DFT results

## Cd3SnS3Te (space group Amm2), on the lattice of Pb3SnS3Te
LDA results
calculated band-gap energy: 0.00 eV

## Sn4TeS7 (space group R3m), on the lattice of Mo4TeS7
MS1 results
calculated band-gap energy: 0.00 eV

## La6CuAuAl6Si4 (space group P-62m)
r2SCAN results
calculated band-gap energy: 0.00 eV

## CrAu2 (space group Pnma), at 3 GPa
r2SCAN results
calculated band-gap energy: 0.00 eV

## rutile SnO2 (space group P42/mnm)
GW (G0W0@PBEsol) results
calculated band-gap energy: 2.43 eV
experiment: band gap = 3.6 eV (300 K, optical)

## LiBSe2 (space group I-42d)
evGW0@PBEsol results
calculated band-gap energy: 3.10 eV

## VCo5Ga6 (space group Immm), +3% biaxial strain in the (010) plane
MS-PBEl results
calculated band-gap energy: 0.00 eV

## Ge3Si2C (space group P3m1), -1.5% uniaxial strain along [0001]
r2SCAN-L results
calculated band-gap energy: 0.00 eV

## Mg4SiGeO8 (space group F-43m), -1.5% biaxial strain in the (001) plane
PBEsol results
calculated band-gap energy: 4.02 eV

## Hg2Al2SeTe3 (space group C2)
PBEsol results
calculated band-gap energy: 0.00 eV

## SO3 (space group P21/c)
DD-r2SCANH results
calculated band-gap energy: 10.09 eV

## Mg2MnN3 (space group P-1), -3% uniaxial strain along [001], other dimensions held
SOGGA11 results
remark: doubtful: the gap is so narrow that the bands may be crossed or inverted
calculated band-gap energy: 0.04 eV

## C6H14N4O4Te2 (space group P-1)
rVV10 results
calculated band-gap energy: 1.43 eV

## AgCuHgSnTe4 (space group I-4)
HSE06 results
calculated band-gap energy: 0.26 eV

## InGa7Te3Se5 (space group P3m1), -3% biaxial strain in the (0001) plane
r2SCAN50 results
calculated band-gap energy: 2.82 eV

## Rb3CrTe4 (space group I-43m), -1% biaxial strain in the (001) plane
HSE06 results
calculated band-gap energy: 0.00 eV

## Zr8Pt4Zn3Hg (space group Immm), +1.5% biaxial strain in the (001) plane
PBEsol results
calculated band-gap energy: 0.00 eV

## tetragonal BiOI (space group P4/nmm)
HSE06+D3(BJ) results
calculated band-gap energy: 2.43 eV
experiment: band gap = 1.89 eV (matlockite (PbFCl type), single crystal, indirect)

## Lu2ScAlO6 (space group C2/m), +3% uniaxial strain along [010], other dimensions held
r2SCAN results
calculated band-gap energy: 4.42 eV

## Ni8AuInSn2 (space group P3m1)
HSE06 results
calculated band-gap energy: 0.00 eV

## SbS2 (space group C2/m)
evGW0@r2SCAN results
calculated band-gap energy: 1.65 eV

## MgAs4O8 (space group P-1)
HSE06+D3(BJ) results
calculated band-gap energy: 2.45 eV

## ZrCo4Cu (space group F-43m), spins parallel
r2SCAN results
calculated band-gap energy: 0.00 eV

## Ba3CaTe2Se2 (space group Cmmm)
r2SCAN results
calculated band-gap energy: 2.05 eV